Computed values

Crystal & Space group & System & Method & Remark & Result & measured \\
\hline
In3GaPAs3 & P3m1 & +1.5% biaxial strain in the (0001) plane & rMS-RPBEl & - & strain energy 4.619 meV atom⁻¹; mean in-plane stress σ$_∥$ (positive = tensile) 1.743 GPa & - \\
Ir$_3$Fe & Pm$\bar{3}$m & - & r2SCAN & - & volume per atom 13.9 A^3/atom & - \\
Sn$_3$MgC & Pm$\bar{3}$m & - & PET-MAD-S 1.6 (machine-learned potential) & - & c$_{11}$ 83.74 GPa; c$_{12}$ 60.36 GPa; c$_{44}$ -0.23 GPa & - \\
silver carbonate & P2$_1$/m & +2% strain applied along the [001] axis & LAK & doubtful & directional harmonic mean hole mass ⟨1/m$_h$*⟩⁻¹ 1.290 m_0 & - \\
CuPS3 & P42/mnm & at 1 GPa & HSE06 & - & computed smallest direct gap 2.528 eV; directional harmonic mean hole mass ⟨1/m$_h$*⟩⁻¹ 1.195 m_0 & CuPS3 (P42/mnm) at ambient pressure: band gap 2.2 eV (298 K, UV-vis diffuse reflectance) \\
B3 beryllium telluride & - & +0.8% equibiaxial strain in (111) & HSE06 & - & cell parameter a 5.654 angstrom; ρ 5.020 g/cm^3; mean nearest-neighbour (NN) spacing 2.438 angstrom; minimum first-shell coordination distance d$_{min}$ of Be 2.438 angstrom; d$_{max}$ from Be to its first coordination shell 2.452 angstrom; out-of-plane strain ε$_⊥$ for the (111) orientation -0.301 % & unstrained BeTe (zincblende (sphalerite type), F-43m): a = 5.62 Å; unstrained BeTe (zincblende, F-43m): density 5.09 g/cm³ (calculated (X-ray) density) \\
ZrS & P4/nmm & - & LDA & - & D(E) averaged from about 0.2 eV below to about 0.2 eV above E$_F$ 0.646 states/eV per atom; mean Fermi speed 5.269 10⁵ m/s & - \\
Zn$_3$Sn$_2$CuO$_6$ & P4mm & - & r²SCAN+D3(BJ) & - & ρ 5.495 g/cm^3; mean nearest-neighbour (NN) spacing 2.018 angstrom; cell parameter a 3.869 angstrom; c lattice constant 11.97 angstrom; average nearest-neighbor distance at the 4-coordinate Cu site 1.963 angstrom & - \\